First-principles data

cubic Ca<sub>4</sub>SO<sub>3</sub> in Pm-3m / PET-OMAD-S (machine-learned potential) / elastic Debye temperature: 586.1 K
tetragonal ordered In<sub>0.5</sub>Al<sub>0.5</sub>P in P-4m2 / DFT (PBEsol) / elastic Debye temperature: 375.0 K
SrFe2As2 in Fmmm / DFT (PBEsol) / elastic Debye temperature: 341.6 K [lab value: SrFe2As2 (I4/mmm): Debye temperature = 245 K (in the distorted spin-density-wave phase, from the low-temperature heat capacity, on a single crystal)]
monoclinic Ga<sub>2</sub>AlP<sub>2</sub>Sb in Cm / PET-OMat-S+D3(BJ) (machine-learned potential) / elastic Debye temperature: 359.4 K
Li4H3Cl in Pm-3m / DFT (PBEsol) / elastic Debye temperature: 730.7 K
rhombohedral CdGeN<sub>2</sub> in R-3m / DFT (PBEsol) / elastic Debye temperature: 479.7 K
TaNbP2 in P-6m2 / r2SCAN meta-GGA / elastic Debye temperature: 497.8 K
SnSi3 in Fmm2 / DFT (PBEsol) / elastic Debye temperature: 361.5 K
AlN, at 4.5 GPa / DFT (PBEsol) / elastic Debye temperature: 915.2 K [lab value: AlN (P63mc) at ambient pressure: Debye temperature = 950 K]
CsCl-type CaPd / r2SCAN meta-GGA / elastic Debye temperature: 235.0 K
tetragonal TiSi<sub>2</sub>C<sub>3</sub> in I-4m2 / DFT (PBEsol) / elastic Debye temperature: 724.2 K
ε-ZrH<sub>2</sub>, at 5 GPa / DFT (PBEsol) (remark: doubtful) / elastic Debye temperature: 415.5 K
tetragonal TiAlN<sub>2</sub> in P4/mmm / DFT (PBEsol) / elastic Debye temperature: 1012 K
tetragonal CuAl<sub>3</sub> in I4/mmm / DFT (PBEsol) / elastic Debye temperature: 406.1 K
TiAgAl2 in I-4m2 / DFT (PBEsol) / elastic Debye temperature: 414.1 K
wurtzite Si<sub>0.5</sub>Ge<sub>0.5</sub>, +2.4% biaxial strain in the (0001) plane / DFT (PBEsol) / elastic Debye temperature: 436.3 K
Pt2CuIn in P4/mmm / DFT (PBEsol) / elastic Debye temperature: 289.6 K
B2 CaCd / DFT (PBE) / elastic Debye temperature: 222.5 K
NiRuAl in P3m1 / DFT (PBEsol) / elastic Debye temperature: 485.7 K
CuAu-ordered Ga<sub>0.5</sub>Al<sub>0.5</sub>N / DFT (PBEsol) / elastic Debye temperature: 723.3 K
Si2GeSn in P-4m2, -0.5% biaxial strain in the (001) plane / DFT (PBEsol) / elastic Debye temperature: 374.2 K
Ga2AlP2As in Cm / PET-OMat-S+D3(BJ) (machine-learned potential) / elastic Debye temperature: 404.9 K